{"compound": "tetragonal LuAsS", "space_group": "P4/nmm", "method": "DFT-r2SCAN", "magnetic moment per atom [μB/atom]": 0.00}
{"compound": "monoclinic PbMgSiO4", "space_group": "Cc", "method": "DFT-PBE", "magnetic moment per atom [μB/atom]": 0.00}
{"compound": "tetragonal Cu2FeSiS4", "space_group": "P-4m2", "method": "DFT-r2SCAN", "maximum magnetic moment on an individual atom [μB]": 3.36, "μ_0M_s [T]": 0.00, "spin polarization ratio at the Fermi energy (absolute value) [%]": 0.0, "FM stabilisation energy against the most favourable competing order [meV per magnetic atom]": -251.8, "experiment": "Cu2FeSiS4 (Pmn21): ordered moment = 2.9 μB (for Fe, 2 K, neutron powder diffraction)"}
{"compound": "hexagonal Hf2Be4O", "space_group": "P-6m2", "method": "DFT-r2SCAN", "magnetic moment per atom [μB/atom]": 0.00}
{"compound": "LiLuO2", "space_group": "I41/amd", "method": "r²SCAN+rVV10", "mass per unit volume [g/cm^3]": 7.62, "decomposition energy ΔEd (compound minus competing phases) [meV per atom]": 7, "atomisation energy per atom [eV per atom]": 6.20}
{"compound": "cubic Li2FeSi", "space_group": "F-43m", "system": "double counting: fixed, kelvin: 600", "method": "PBEsol+DMFT at 600 K with a fixed double counting, paramagnetic", "gap in the paramagnetic DMFT spectral function [eV]": 0.0, "DMFT quasiparticle mass enhancement m*/mb": 3.0, "linear specific-heat coefficient γ (DMFT, per f.u.) [mJ/(mol K²)]": 21.1, "largest long-lived local moment of the paramagnet along a single axis from dynamical mean-field theory [μB]": 1.5, "max. local √⟨m_z²⟩ (DMFT) [μB]": 2.19}
{"compound": "tetragonal Rb2NaCrF5", "space_group": "P4/mmm", "method": "DFT-HSE06", "enthalpy of formation [eV per atom]": -2.81}
{"compound": "EuCu4As2", "space_group": "R-3m", "method": "r²SCAN+rVV10", "mass per unit volume [g/cm^3]": 8.28, "decomposition energy ΔEd (compound minus competing phases) [meV per atom]": 25, "atomisation energy per atom [eV per atom]": 4.03, "N(EF) [per eV per atom]": 0.34}